Calculations on Ag<sub>2</sub>In<sub>2</sub>S<sub>3</sub>Se in C2 with DFT (PBEsol) yield a heat of formation of -0.4 eV atom⁻¹.
With HSE12, we obtain for Ca<sub>2</sub>HFCl<sub>2</sub> in P-4m2 a lowest ω<sub>opt</sub>(Γ) (< 0 if imaginary) of 138.8 1/cm.
Calculations on Ba<sub>2</sub>Pt<sub>2</sub>SnSbGe<sub>4</sub> in Amm2 with DFT (PBEsol) yield a lowest ω<sub>opt</sub>(Γ) (< 0 if imaginary) of 64.13 1/cm.
Calculations on TiRuCuSn in I-4m2 with DFT (PBEsol) yield an average volume per atom of 15 A^3/atom.
With DFT (PBEsol), we obtain for Rb<sub>3</sub>NbO<sub>4</sub> in Imm2 an effective mass of electrons of 0.58 m_0.
Calculations on Cs2Pt in Fm-3m with HSE06 hybrid DFT yield a heat of formation of -0.1 eV atom⁻¹.
Calculations on zinc-blende cadmium(II) selenide in F-43m (ε_[111] = -1.6%, uniaxial) with AM05 yield a strain energy per atom of 1.212 meV/atom and a uniaxial tensile stress (negative in compression) of -0.931 GPa.
Calculations on Bi<sub>3</sub>SbO<sub>2</sub>Te<sub>4</sub> in Cm with MACE-MPA-0+D3(BJ) (machine-learned potential) (remark: without LO-TO splitting) yield a highest optical phonon frequency at Γ of 529 1/cm.
Calculations on Al<sub>4</sub>P<sub>3</sub>As in P-4m2 (-1% (001) biaxial strain) with HSE06 hybrid DFT yield an average volume per atom of 21 A^3/atom.
Calculations on TiSn<sub>2</sub>Se<sub>6</sub> in P-31m with r2SCAN+D3(BJ) yield a heat of formation of -0.7 eV atom⁻¹.
With r2SCAN+D3(BJ), we obtain for Ac<sub>3</sub>LuO<sub>4</sub>Se<sub>2</sub> in Cm (remark: doubtful: it includes the strain energy of another functional's geometry) a mixing energy relative to Ac<sub>2</sub>O<sub>2</sub>Se and Lu<sub>2</sub>O<sub>2</sub>Se in the P-3m1 structure of 67.16 meV/atom.
With HLE17, we obtain for Al2SSe2 in Imm2 a computed energy band gap of 3.0 eV.
Calculations on TaTiN in P-3m1 with PET-MAD-S 1.6 (machine-learned potential) yield a bulk modulus of 195 GPa.
Calculations on Ca<sub>4</sub>S<sub>3</sub>Se in P4/mmm with WC yield a computed energy band gap of 2.1 eV.
Calculations on NaTlSe2 in R3m with r2SCAN+D3(BJ) yield a computed energy band gap of 0.4 eV.
Calculations on Ba<sub>3</sub>SrNb<sub>2</sub>O<sub>9</sub> in P-3m1 (+2.4% (0001) biaxial strain) with r2SCAN meta-GGA yield a lattice strain perpendicular to the (0001) planes of -2.873 %.
Calculations on mercury difluoride in Pnma with DFT (PBEsol) yield an average volume per atom of 13 A^3/atom. Experimentally, HgF2 (Fm-3m) has a volume of 14.17 Å³/atom (diffraction).
With HSE06 hybrid DFT, we obtain for Li<sub>2</sub>BaSrSb<sub>2</sub> in P-4m2 an average volume per atom of 36 A^3/atom.
With HSE06 hybrid DFT, we obtain for ScGa<sub>2</sub>Al<sub>2</sub>N<sub>5</sub> in R3m a computed energy band gap of 3.8 eV.
With DFT (PBEsol), we obtain for cubic Au$_2$CdCe in Fm$\bar{3}$m a unit-cell edge length a of 6.976 Å, a volumetric mass density of 12.65 g/cm3 and a mean nearest-neighbour (NN) spacing of 3.021 Å.
Calculations on BaPt<sub>2</sub>Cd<sub>2</sub> in I4/mmm (under an applied pressure of 3 GPa) with MACE-MPA-0 (machine-learned potential) yield an average volume per atom of 24 A^3/atom.
With OFR2, we obtain for Rb2SiH6 in Fm-3m an average volume per atom of 14 A^3/atom.
With r2SCAN meta-GGA, we obtain for V<sub>2</sub>RhC in R-3m an in-plane ρλ product of 5.737 10⁻¹⁶ Ω m² and a (ρλ)_c of 21.18 10⁻¹⁶ Ω m².
With PET-MAD-S 1.6 (machine-learned potential), we obtain for Nb<sub>2</sub>Pt in I4/mcm (+1.6% (001) biaxial strain, out-of-plane dimension fixed) a lowest ω<sub>opt</sub>(Γ) (< 0 if imaginary) of 83.59 1/cm.